First-principles data

compound & symmetry & theory & volume [Å³/atom] & experiment \\
\hline
HfTa3PbB4 & Imm2 & DFT-r2SCAN & 13.6 & - \\
Rb$_{8}$HBr$_{4}$F$_{3}$ & R-3m & r2SCAN+rVV10 & 30.3 & - \\
Ba-Sc-Ru compound Ba$_{3}$Sc$_{10}$Ru$_{8}$ & Cmcm & DFT-r2SCAN & 25.3 & - \\
strontium oxide (SrO) & P2$_{1}$/c & DFT-r2SCAN & 18.1 & SrO (Fm-3m): volume = 17.18 Å³/atom (diffraction) \\
Ni$_{2}$PdGe$_{3}$ (nickel palladium germanide) & Cmmm & DFT-r2SCAN & 15.0 & - \\
MoSn$_{15}$Ge$_{32}$Si$_{16}$ & P-4 & DFT-r2SCAN & 24.5 & - \\
Tl2TiO3 & Pnma & r2SCAN+rVV10 & 18.6 & - \\
CaLa7Bi7TeO32 & P2 & DFT-r2SCAN & 14.6 & - \\
TmTi$_{30}$C$_{31}$ (thulium titanium carbide) & R-3 & DFT-r2SCAN & 10.3 & - \\
AgTaS$_{3}$ (silver tantalum sulfide) & Cmcm & DFT-r2SCAN & 18.6 & volume = 18.39 Å³/atom (diffraction) \\
Na$_{2}$Sc$_{3}$Te$_{4}$ (sodium scandium telluride) & P-3m1 & r2SCAN+rVV10 & 29.3 & - \\
KLiTlMgSbSe$_{4}$ & R3m & r2SCAN+rVV10 & 26.6 & - \\
ZnAl$_{4}$Se$_{3}$ (zinc aluminum selenide) & Pmn2$_{1}$ & r2SCAN+rVV10 & 23.9 & - \\
LiTiTa$_{3}$N$_{5}$ (lithium titanium tantalum nitride) & Pmm2 & DFT-r2SCAN & 10.0 & - \\
Na2Y2Hg3 & P4mm & r2SCAN+rVV10 & 26.5 & - \\
AgRhO$_{3}$ (silver rhodium oxide) & P-1 & r2SCANh & 12.6 & - \\